Simulation summary

| Formula | Symmetry | measured | Theory | Remark | Result |
|---|---|---|---|---|---|
| ZnBi2O6 | P-31m | - | MACE-MPA-0 (machine-learned potential) | - | shear modulus (Hill average) 30.41 GPa; Young's modulus (Hill average) 83.33 GPa; elastic constant C11 191.1 GPa; elastic constant C12 115.5 GPa; elastic constant C13 66.67 GPa; elastic constant C33 126.5 GPa |
| MgCdZnO3 | C2/m, no. 12 | - | PBEsol | - | shear modulus (Hill average) 65.11 GPa; Young's modulus (Hill average) 171.6 GPa; Poisson's ratio (Hill average) 0.318 |
| BaSrScTiO6 | F-43m, no. 216 | - | MACE-MPA-0 (machine-learned potential) | - | shear modulus (Hill average) 66.91 GPa; Young's modulus (Hill average) 173.6 GPa; highest zone-centre vibration of the computed cell 706.4 cm⁻¹; Poisson's ratio (Hill average) 0.297; longitudinal speed of sound in a polycrystal 6.766 km/s; transverse speed of sound in a polycrystal 3.632 km/s |
| InCl3 | C2/m, no. 12 | - | rev-vdW-DF2 | - | shear modulus (Hill average) 8.53 GPa; Young's modulus (Hill average) 21.80 GPa; Poisson's ratio (Hill average) 0.278 |
| HgCd2SSe2 | P1, no. 1 | - | Stillinger-Weber (force field) | - | shear modulus (Hill average) 29.21 GPa; Young's modulus (Hill average) 74.66 GPa; Poisson's ratio (Hill average) 0.278; longitudinal speed of sound in a polycrystal 3.868 km/s; transverse speed of sound in a polycrystal 2.145 km/s; elastic Debye temperature 237.7 K |
| Ba2Ge2AsP3 | C2, no. 5 | - | PBEsol | - | shear modulus (Hill average) 21.76 GPa; Young's modulus (Hill average) 56.81 GPa; highest zone-centre vibration of the computed cell 369.9 cm⁻¹; energy of mixing from BaGeP2 and BaGeAs2 in the I-42d structure 1.936 meV/atom; Poisson's ratio (Hill average) 0.305; longitudinal speed of sound in a polycrystal 4.059 km/s |
| Ca2Pd3Pt3Al4 | Cmmm, no. 65 | - | SevenNet-0 (machine-learned potential) | - | shear modulus (Hill average) 39.62 GPa; Young's modulus (Hill average) 107.2 GPa; highest zone-centre vibration of the computed cell 361.9 cm⁻¹; Poisson's ratio (Hill average) 0.353; longitudinal speed of sound in a polycrystal 4.562 km/s; transverse speed of sound in a polycrystal 2.173 km/s |
| CsCrSe2 | R3m, no. 160 | - | PET-OMat-S (machine-learned potential) | - | shear modulus (Hill average) 24.27 GPa; Young's modulus (Hill average) 60.89 GPa; Poisson's ratio (Hill average) 0.255; longitudinal speed of sound in a polycrystal 3.728 km/s; transverse speed of sound in a polycrystal 2.139 km/s; elastic Debye temperature 236.3 K |
| L10 FeNi | P4/mmm, no. 123 | FeNi (alloy, Fm-3m): Debye temperature 419 K (from elastic constants, from low-temperature single-crystal elastic constants) | MACE-MPA-0 (machine-learned potential) | - | shear modulus (Hill average) 86.87 GPa; Young's modulus (Hill average) 224.4 GPa; Poisson's ratio (Hill average) 0.292; longitudinal speed of sound in a polycrystal 5.946 km/s; transverse speed of sound in a polycrystal 3.225 km/s; elastic Debye temperature 476.2 K |
| B3N2As | R32, no. 155 | - | GFN1-xTB (tight binding) | doubtful: it relaxed to a cell whose proportions differ from the given one's by over 8% | shear modulus (Hill average) 40.53 GPa; Young's modulus (Hill average) 102.9 GPa; elastic constant C11 349.0 GPa; elastic constant C12 69.90 GPa |
| MnRe5Cd2Ge4 | Cmmm | - | MACE-MPA-0 (machine-learned potential) | not the ground state | shear modulus (Hill average) 56.05 GPa; Young's modulus (Hill average) 147.8 GPa; highest zone-centre vibration of the computed cell 206.7 cm⁻¹; Poisson's ratio (Hill average) 0.318; longitudinal speed of sound in a polycrystal 4.272 km/s; transverse speed of sound in a polycrystal 2.206 km/s |
| Li2MgCoF6 | R3, no. 146 | - | HSE06 | - | shear modulus (Hill average) 40.87 GPa; Young's modulus (Hill average) 104.4 GPa; elastic constant C11 135.9 GPa; elastic constant C12 52.59 GPa; elastic constant C13 49.29 GPa; elastic constant C33 129.4 GPa |